Calculated properties

At the GGA-PBE level, L12 YPt3 [Pm-3m] (remark: doubtful) shows a density of electronic states g(E) within roughly 0.2 eV on either side of the Fermi level of 0.658 states/eV per atom and a mean magnitude of the group velocity on the Fermi surface of 4.168 10⁵ m/s.

At the TPSS level, TaWCN [R3m, no. 160] shows a density of electronic states g(E) within roughly 0.2 eV on either side of the Fermi level of 0.313 states/eV per atom and a mean magnitude of the group velocity on the Fermi surface of 6.795 10⁵ m/s.

At the GGA-PBE level, MnP-type NiSi [Pnma] (-2% biaxial strain in the (001) plane) shows a density of electronic states g(E) within roughly 0.2 eV on either side of the Fermi level of 0.305 states/eV per atom, a strain energy per atom of 9.137 meV atom⁻¹ and a mean in-plane stress (negative in compression) of -5.945 GPa.

According to GGA-PBE, a sheet of Ge2SSe3 has a density of electronic states g(E) within roughly 0.2 eV on either side of the Fermi level of 0.226 states/eV per atom.

According to WC, Bi2RuFeO6 [R3] has a density of electronic states g(E) within roughly 0.2 eV on either side of the Fermi level of 0.610 states/eV per atom, a spin polarisation near the Fermi level of 35.43 % and a largest on-site spin moment of 3.660 μB.

According to rSCAN, Li3Ag3Sn2 [R3m, no. 160] (+1% strain along the [1-100] axis, no transverse cell relaxation) has a density of electronic states g(E) within roughly 0.2 eV on either side of the Fermi level of 0.245 states/eV per atom.

According to GGA-PBE, CaCo2P2 [I4/mmm, no. 139] has a density of electronic states g(E) within roughly 0.2 eV on either side of the Fermi level of 0.540 states/eV per atom, a spin polarisation near the Fermi level of 28.38 % and a largest on-site spin moment of 0.524 μB. In the lab, it shows an ordered moment of 0.32 μB (collapsed tetragonal, powder, for Co, neutron diffraction).

According to r²SCAN, PtNi3GeSi3 [Pm, no. 6] has a density of electronic states g(E) within roughly 0.2 eV on either side of the Fermi level of 0.291 states/eV per atom.

At the r²SCAN level, K2PbCuCl6 [Fm-3m, no. 225] (in the K2PbCuBr6 lattice) (remark: doubtful) shows a density of electronic states g(E) within roughly 0.2 eV on either side of the Fermi level of 0.339 states/eV per atom.

At the GFN1-xTB (tight binding) level, 3R-NbSe2 [R3m] (-4.5% biaxial strain in the (0001) plane) shows a density of electronic states g(E) within roughly 0.2 eV on either side of the Fermi level of 1.410 states/eV per atom, a mean magnitude of the group velocity on the Fermi surface of 1.501 10⁵ m/s, a strain energy per atom of 22.75 meV atom⁻¹ and a mean in-plane stress (negative in compression) of -4.768 GPa.

At the GGA-PBE level, ZnTiIr2 [Fm-3m] (-2.4% biaxial strain in the (111) plane, other dimensions held) (remark: doubtful) shows a density of electronic states g(E) within roughly 0.2 eV on either side of the Fermi level of 0.094 states/eV per atom.

According to r²SCAN, SrCuSb [P63/mmc, no. 194] (+2% [0001] uniaxial strain) (remark: doubtful) has a density of electronic states g(E) within roughly 0.2 eV on either side of the Fermi level of 0.061 states/eV per atom.

At the PBE+rVV10L level, β-Ti shows a density of electronic states g(E) within roughly 0.2 eV on either side of the Fermi level of 2.273 states/eV per atom and a mean magnitude of the group velocity on the Fermi surface of 2.997 10⁵ m/s.

According to GGA-PBE, a sheet of TiSSe has a density of electronic states g(E) within roughly 0.2 eV on either side of the Fermi level of 0.230 states/eV per atom.

According to GGA-PBEsol, Zn3P2 [Pn-3m, no. 224] has a density of electronic states g(E) within roughly 0.2 eV on either side of the Fermi level of 0.130 states/eV per atom.

According to BLYP, Ta3NbRu4 [Pmmm] (at 6 GPa) has a density of electronic states g(E) within roughly 0.2 eV on either side of the Fermi level of 0.880 states/eV per atom.

At the GGA-PBE level, CrMoC2 [R-3m] shows a density of electronic states g(E) within roughly 0.2 eV on either side of the Fermi level of 0.521 states/eV per atom, a mean magnitude of the group velocity on the Fermi surface of 3.765 10⁵ m/s, a spin polarisation near the Fermi level of 28.36 % and a largest on-site spin moment of 1.643 μB.

According to WC, HfTa2NbN4 [Cmmm, no. 65] (at a pressure of 4.5 GPa) has a density of electronic states g(E) within roughly 0.2 eV on either side of the Fermi level of 0.380 states/eV per atom.

At the TPSS level, WP [P-6m2, no. 187] (-1.5% isotropic strain within the (0001) plane) shows a density of electronic states g(E) within roughly 0.2 eV on either side of the Fermi level of 0.359 states/eV per atom and a mean magnitude of the group velocity on the Fermi surface of 7.213 10⁵ m/s.

At the PBE+D3+SOC level, Ag3Cu3Al2 [R-3m] (remark: doubtful: the k-mesh, or the interpolation on it, may be too coarse) shows a density of electronic states g(E) within roughly 0.2 eV on either side of the Fermi level of 0.283 states/eV per atom.

According to GGA-PBE, ScAu2 [I4/mmm] has a density of electronic states g(E) within roughly 0.2 eV on either side of the Fermi level of 0.368 states/eV per atom and a mean magnitude of the group velocity on the Fermi surface of 5.669 10⁵ m/s.

At the GGA-PBE level, La2RuAlO6 [P4/mmm, no. 123] (at a pressure of 4 GPa) shows a density of electronic states g(E) within roughly 0.2 eV on either side of the Fermi level of 0.349 states/eV per atom.

At the LDA level, Pd3Bi2Te2 [R-3m, no. 166] shows a density of electronic states g(E) within roughly 0.2 eV on either side of the Fermi level of 0.418 states/eV per atom.

According to GGA-PBEsol, Fe2CoPt2Ir3 [Pmm2, no. 25] (-1% isotropic strain within the (010) plane) has a density of electronic states g(E) within roughly 0.2 eV on either side of the Fermi level of 1.103 states/eV per atom, a spin polarisation near the Fermi level of 3.47 %, a largest on-site spin moment of 2.818 μB, a strain energy per atom of 3.576 meV atom⁻¹ and a mean in-plane stress (negative in compression) of -4.270 GPa.